In3Au [Fm-3m, #225] | r²SCAN | calculated band gap 0.0 eV
Ni3Sn2Sb [Cmcm], (100) surface, 5.9 Å film | HISS | calculated band gap 0.0 eV
Cs2SrSn2S4 [C2/m, #12], (100) face, d_slab = 7.9 Å | HISS+SOC | calculated band gap 2.6 eV
MoCu [P4/mmm, #123] | optB86b-vdW | calculated band gap 0.0 eV
Pt5In [C2/m] | HSEsol | calculated band gap 0.0 eV
BaMgS2 [Pnma, #62], (001) face, d_slab = 20.7 Å | r²SCAN | calculated band gap 2.6 eV
MnRhTe [F-43m, #216], (110) face, d_slab = 10.7 Å | HSE | calculated band gap 0.0 eV
Na2UO4 [Pbam, #55], (100) face, d_slab = 5.7 Å | HSE | calculated band gap 4.0 eV
MgZnCdHgTe4 [I-4] | WC | calculated band gap 0.7 eV
Li2H6PtO6 [P-3, #147], two-dimensional crystal, 1 layer thick | HSE06+D3 | calculated band gap 5.0 eV
BiAsS3 [Pnma], (010) surface, 3.8 Å film | HSE | calculated band gap 3.0 eV
LaScTa2O8 [P2, #3] | SOGGA11-X | calculated band gap 7.9 eV
Cd4OSe2S [Pc, #7] | B1WC | calculated band gap 1.3 eV
Al2Se5 [C2/m], sheet, 1 layer | r²SCAN | calculated band gap 1.8 eV
ZrTiSiGe [Pm, #6], (010) face, d_slab = 16.6 Å | vdW-DF3-opt2 | calculated band gap 0.0 eV
La4Pt4MgIn [P4/m, #83] | HSE03 | calculated band gap 0.0 eV
Bi3O4I [P4/mmm] | HSE | calculated band gap 2.2 eV
La2TiN2TeS [I4mm, #107] | HSE | calculated band gap 1.0 eV
TiMoC [R3m], (11-20) surface, 7.5 Å film | LDA | calculated band gap 0.0 eV
CoGe2 [I4/mcm], (101) surface, 7.5 Å film | GGA-PBEsol | calculated band gap 0.0 eV; vs expt.: bulk CoGe2 (phase not stated): band gap = 0 eV (metallic, no gap)
MnNi2 [I4_1/amd, #141], (101) face, d_slab = 10.4 Å | r²SCAN | calculated band gap 0.0 eV
NbIr4Al5 [P4/mmm, #123] | r2SCAN+SOC | calculated band gap 0.0 eV
SnZnS2 [P6_3mc, #186], two-dimensional crystal, 1 layer thick | HSE | calculated band gap 1.5 eV
HgZn2S3 [R3m, #160] | LDA | calculated band gap 0.5 eV
ScTiCu4Al2 [I4_1/amd, #141], (110) face, d_slab = 10.7 Å | GGA-PBEsol | calculated band gap 0.0 eV
SrNi2Si [Pmmn, #59], (100) face, d_slab = 4.0 Å | HSE12s | calculated band gap 0.0 eV
K5LiSb2 [R-3m] | HSE | calculated band gap 1.1 eV
AgCu9 [P4/mmm, #123], (110) face, d_slab = 3.7 Å | r2SCAN+D3(BJ)-ATM | calculated band gap 0.0 eV
Zr2Ti2C3 [C2/m, #12], (010) face, d_slab = 6.5 Å | HSE | calculated band gap 0.0 eV
Ga2BN3 [Imm2, #44], (100) face, d_slab = 5.9 Å | HSE12s | calculated band gap 3.3 eV
Zr2Ni2Sb, (100) film, about 10 Å thick (on the ordered crystal's own axes), with Cu for the outermost Ni | r²SCAN | calculated band gap 0.0 eV
Pb2SnSe3 [Cmmm, #65] | r²SCAN | calculated band gap 0.0 eV; vs expt.: Pb2SnSe3 (alloy, Fm-3m): band gap = 0.1 eV (film, doped, 2 K, infrared Landau-level magneto-spectroscopy)